Within PBE, K2PtCl6-type HfRb2Cl6 is found to have a volume per atom of 31.7 Å³ per atom.
MnCaSe3 in I4/m was studied in SevenNet-l3i5 (machine-learned potential) (remark: not the ground state; doubtful: it relaxed to a cell whose proportions differ from the given one's by over 8%), where its volume per atom equals 22.7 Å³ per atom.
Within PET-OMat-S (machine-learned potential), Ti2ZrNbGe2Si6 in C222 is found to have a volume per atom of 15.5 Å³ per atom.
Within PBE, Zr2CaBaO6 in P4/mmm (pressurized to 5 GPa) is found to have a volume per atom of 14.1 Å³ per atom.
Ce2MnN2Cl2 in I4/mmm (+1% uniaxial strain along [001]) was studied in PBEsol, where its volume per atom equals 16.1 Å³ per atom.
Within PBEsol, Ni3CoHf2Si4 in C222 (-3% axial strain in the [100] direction) is found to have a volume per atom of 13.0 Å³ per atom.
GaAlO3 in Cm (+0.75% biaxial strain in the (100) plane) was studied in MACE-MPA-0 (machine-learned potential), where its volume per atom equals 10.4 Å³ per atom.
Within PBEsol, SnHg4Se4Te in R3m is found to have a volume per atom of 24.3 Å³ per atom.
ZrSiC2 in P3m1 (-0.8% (0001) biaxial strain) was studied in PBEsol, where its volume per atom equals 13.0 Å³ per atom.
When TiBaO3 (P4mm) is measured, the volume is 12.85 Å³/atom (diffraction). Within r2SCAN+SOC, tetragonal TiBaO3 in P4mm is found to have a volume per atom of 12.9 Å³ per atom.
Within PET-OMAD-S (machine-learned potential), Ta2SrPbO6 in P4/mmm (+0.75% (110) biaxial strain) is found to have a volume per atom of 13.2 Å³ per atom.
HfZr3O8 in Pmm2 (+2.4% biaxial strain in the (100) plane) was studied in PBEsol, where its volume per atom equals 11.3 Å³ per atom.